Computed values

Q: What does HSE give for K2NiF4-type Sr₂TiO₄?
A: The volume is 13.5 Å³/atom.
In the lab, it shows a volume of 13.58 Å³/atom (diffraction).

Task: estimate the HSEsol result for tetragonal TlSe (I4/mcm).
Answer: volume 27.7 Å³/atom
In experiments on it, the volume is 28.02 Å³/atom (diffraction).

Task: estimate the r²SCAN result for NbI5 (P-1).
Answer: volume 41.8 Å³/atom
As measured, it has a volume of 37.95 Å³/atom (diffraction).

Task: estimate the r2SCAN+D3 result for La₃CuGeSe₇ (P6₃).
Answer: volume 25.4 Å³/atom
Experimentally, it has a volume of 25.46 Å³/atom (diffraction).

Q: What does rev-vdW-DF2 give for ZnCr2Se4 (Fd-3m)?
A: The volume is 20.8 Å³/atom.

Q: What does BEEF-vdW give for B2 RuGa?
A: The volume is 14.1 Å³/atom.
Experiment gives RuGa (Pm-3m) a volume of 13.64 Å³/atom (diffraction).

Task: estimate the GGA-PBE result for ReO3-type ScF₃.
Answer: volume 16.8 Å³/atom
Measurements on ScF3 (Pm-3m) find a volume of 16.15 Å³/atom (300 K, diffraction).

Task: estimate the BLYP result for Au₂HfAl (Fm-3m).
Answer: volume 19.0 Å³/atom

Task: estimate the rev-vdW-DF2 result for wurtzite CuH.
Answer: volume 8.0 Å³/atom
Measurements on it find a volume of 8.36 Å³/atom (diffraction).

Q: What does AM05 give for Na₂ZnGe₂Se₆ (I4/mcm)?
A: The volume is 26.6 Å³/atom.
When Na2ZnGe2Se6 (I4/mcm) is measured, the volume is 25.62 Å³/atom (293 K, diffraction).

Task: estimate the HSEsol result for rhodochrosite (MnCO₃).
Answer: volume 10.0 Å³/atom
Experimentally, it has a volume of 10.29 Å³/atom (295 K, diffraction).

Q: What does vdW-DF2 give for beta-GeS2 (P21/c)?
A: The volume is 28.6 Å³/atom.
When it is measured, the volume is 25.78 Å³/atom (diffraction).